First-principles data

[r2SCAN+D4] CaCu2S2 [P-3m1], (11-20) facet, 3.8 Å thin film: theoretical Eg = 1.8 eV
[HISS] AgIn5 [P4/mmm]: theoretical Eg = 0.0 eV
[r²SCAN] CoGaGe, (110) surface slab, ca. 10 Å thick, in the ordered crystal's own setting, outermost Co sites occupied by Ni: theoretical Eg = 0.0 eV
[SCAN] Ga3NP2 [I-4m2], (100) facet, 5.5 Å thin film: theoretical Eg = 0.5 eV
[HSE06] ZrTaC2 [Pmmn]: theoretical Eg = 0.0 eV
[optPBE-vdW] ZnSiO3 [R3m]: theoretical Eg = 2.3 eV
[HSE06] HfTi2Te3 [P-62c]: theoretical Eg = 0.0 eV
[HSEsol] Ga5N2P3 [Imm2], (100) facet, 7.1 Å thin film: theoretical Eg = 2.3 eV
[HSE06] Sc5Pd4Au [P4/mmm], (110) facet, 9.2 Å thin film: theoretical Eg = 0.0 eV
[HSE06] TlHgCl3 [Pnma], (010) surface, 6.4 Å film: theoretical Eg = 4.2 eV; vs experimental value: bulk TlHgCl3 (Pnma): band gap 2.74 eV (single crystal, 292 K, optical absorption edge)
[PBEsol] ZrMo2B4 [Immm], (100) facet, 7.8 Å thin film: theoretical Eg = 0.0 eV
[HSE03] Zr2NbBi [P4/mmm], (110) facet, 12.9 Å thin film: theoretical Eg = 0.0 eV
[HSE06] Mg2TaPd9 [P4/mmm]: theoretical Eg = 0.0 eV
[vdW-DF2] V7Ge [I4/mmm], (100) facet, 8.4 Å thin film: theoretical Eg = 0.0 eV
[PBEsol] Na2Ta2SeS3 [P3m1], (11-20) surface, 5.1 Å film: theoretical Eg = 0.0 eV
[rev-vdW-DF2] ScNbPt2Sn2 [Pmn21], (100) surface, 8.8 Å film (remark: doubtful: the gap is so narrow that the bands may be crossed or inverted): theoretical Eg = 0.1 eV
[HSE06] Ga5Al7 [C2/m]: theoretical Eg = 0.0 eV
[LDA] YScInN3 [P4/nmm], (100) facet, 9.9 Å thin film: theoretical Eg = 0.5 eV
[rMS-RPBEl] MgScZnIn [F-43m], (110) facet, 21.6 Å thin film: theoretical Eg = 0.0 eV
[HSE03] NiGaO3 [R-3], (100) facet, 8.2 Å thin film: theoretical Eg = 1.2 eV
[r2SCAN+SOC] LaYInGa [F-43m], (110) facet, 7.9 Å thin film: theoretical Eg = 0.0 eV
[rVV10] UPTe [I4/mmm], (100) facet, 8.0 Å thin film: theoretical Eg = 0.0 eV
[optB86b-vdW+U] EuMgAl3 [F222]: theoretical Eg = 0.0 eV
[LAK] RhCuAl2 [Cmme]: theoretical Eg = 0.0 eV
[HSE06] Nb4Ru5Co [C2/m]: theoretical Eg = 0.0 eV
[HSE06] Tl2Cu2GeTe4 [Fmm2]: theoretical Eg = 0.7 eV
[PBEsol] Cu4Ag2PdIn3Sn2 [Pm]: theoretical Eg = 0.0 eV
[GW (G₀W₀@r2SCAN)] GaInAs2 [Pmc21], (110) surface, 3.6 Å film: theoretical Eg = 3.0 eV; vs experimental value: Ga0.5In0.5As (alloy): band gap 0.8 eV (polycrystal, 100 K, direct, n = 5e16 to 2.5e18 cm-3, photoconductivity)
[HSE06] Ti5CuAl4 [P4/mmm]: theoretical Eg = 0.0 eV
[PBEsol+DMFT] Zr4Fe3RuCo16 [P-43m]: theoretical Eg = 0.0 eV
[MS2] In4SiGeO2 [C2]: theoretical Eg = 0.0 eV
[HSE06] KHBr2 [I4/mcm]: theoretical Eg = 5.5 eV